First-principles data

ScPb2TaO6 (space group Pmm2) | PBE | calculated band gap 2.5 eV
Zr3SiO8 (space group #12) | PBEsol | mean electron mass 0.71 m_e
Lu2MgO4 (space group #139) | r2SCAN | volume 11 Å³/atom
InScAl2O6 (space group P21/c) | PBE | volume 11 Å³/atom
InScCS (space group #156) | r2SCAN+rVV10 | mean electron mass 1.27 m_e
Zn4Mg3O7 (space group #160) | SevenNet-l3i5 (machine-learned potential) | shear modulus (Hill average) 42.21 GPa | Young's modulus (Hill average) 113.8 GPa | elastic constant C11 200.8 GPa | elastic constant C12 95.59 GPa | elastic constant C13 79.20 GPa | elastic constant C33 217.9 GPa
Al3In4P3As4 (space group #160), under biaxial strain of +1% in the (0001) plane, other dimensions fixed | PBEsol | mean distance to the nearest neighbour 2.481 Å | shortest distance from As to its first shell of neighbours 2.516 Å | longest distance from As to its first shell of neighbours 2.646 Å
Re2LuSiC (space group #63) | r2SCAN+rVV10 (remark: doubtful: it includes the strain energy of another functional's geometry) | energy of formation -0.5 eV/atom
layered TiLiO2, in the LiMoO2 lattice | RPBE+SOC | density of states within about 0.2 eV of the Fermi level 0.309 states/eV per atom | mean Fermi velocity 4.724 10⁵ m/s
AlMn3 (space group #139), (001) biaxial strain, ε = +1% | PET-OMat-S (machine-learned potential) | volume 13 Å³/atom
TiAl (space group P4/nmm), +2% uniaxial strain along [110] | PBE | calculated band gap 0.0 eV; vs expt.: unstrained TiAl (phase not stated): band gap 0 eV (metallic, no gap)
Cs2Ni3MnF12 (space group R-3m) | PBE+U | energy of formation -2.6 eV/atom
B1 ScN | PBEsol | longitudinal speed of sound in a polycrystal 9.993 km/s | transverse speed of sound in a polycrystal 6.187 km/s | elastic Debye temperature 909.9 K; vs expt.: Debye temperature 721 K
Al2Ga2AsP3 (space group #42), +2% [010] uniaxial strain, lateral dimensions fixed | PBE+D4 | hole mass (harmonic mean over directions) 0.248 m_e | energy relative to the unstrained cell 3.795 meV/atom | uniaxial stress, positive in tension 2.984 GPa
SnNiCoSi (space group #99) | PBE (remark: doubtful) | density of states within about 0.2 eV of the Fermi level 0.521 states/eV per atom
Mo2W5 (space group #69), under biaxial strain of +2.25% in the (100) plane, other dimensions fixed | PBE | density of states within about 0.2 eV of the Fermi level 0.514 states/eV per atom | energy relative to the unstrained cell 33.51 meV/atom | mean in-plane stress, positive in tension 14.08 GPa
V2ZrHfS8 (space group #10), ↑↓↑↓ spin stacking of (001) planes | r2SCAN+rVV10 | density of states within about 0.4 eV of the Fermi level 0.393 states/eV per atom | largest spin moment on one atom 1.220 μB
MnCrEu2As4 (space group #44) | PBE (remark: doubtful) | energy of formation -0.7 eV/atom
InCuO (space group Cmme) | LDA | volume 16 Å³/atom
AlGaAsSb (space group #160), (0001) biaxial strain, ε = +2% | PET-OMat-S (machine-learned potential) | energy relative to the unstrained cell 7.267 meV/atom | mean in-plane stress, positive in tension 2.114 GPa
3R-NiAgO2, uniaxial [11-20] strain of -0.8% | PBE | mean transverse strain 0.308 %
Sn4Te3Se (space group R3m), on the lattice of Ge4Te3Se | PBEsol | mean distance to the nearest neighbour 2.937 Å | mean distance from the Sn site to its 6 nearest neighbours 2.937 Å
MnPTe3, sheet, -3% biaxial strain in its plane | PBEsol | net moment 0.3 μB/atom
SnSi2Ge3 (space group #9), (001) biaxial strain, ε = +0.75% | r2SCAN | longest distance from Sn to its first shell of neighbours 2.644 Å | strain normal to the (001) plane -0.277 %
LaAlO3 (space group I4/mcm) | PBE | volume 11 Å³/atom; vs expt.: LaAlO3 (Pm-3m): volume 11.11 Å³/atom (diffraction)
RbTe2Se6 (space group #166) | PBEsol | volume 34 Å³/atom
ReNbS4, 2D form | PBE | ionization energy 5.7 eV
alpha-Fe, relaxed from bcc | PBE | elastic constant C12 145.4 GPa | elastic constant C44 98.62 GPa | largest spin moment on one atom 2.165 μB; vs expt.: C12 141 GPa (α, bcc, single crystal, 298 K), C44 116 GPa (bcc, 250 K), ordered moment 2.2 μB (bcc, for Fe, 0 K, neutron diffraction)
WSnS2Te2 (space group #156) | rev-vdW-DF2 | density of states within about 0.2 eV of the Fermi level 0.565 states/eV per atom
BAs (space group #225) | PBE | density of states within about 0.2 eV of the Fermi level 0.397 states/eV per atom | mean Fermi velocity 12.22 10⁵ m/s | energy relative to the zinc blende structure 893.0 meV/atom
ReWTaP3 (space group #8) | PET-OMAD-S (machine-learned potential) | shear modulus (Hill average) 112.8 GPa | Young's modulus (Hill average) 291.4 GPa | Poisson's ratio (Hill average) 0.292 | longitudinal speed of sound in a polycrystal 5.577 km/s | transverse speed of sound in a polycrystal 3.025 km/s | elastic Debye temperature 412.5 K
YNb (space group Pm-3m) | PBE | energy of formation 0.6 eV/atom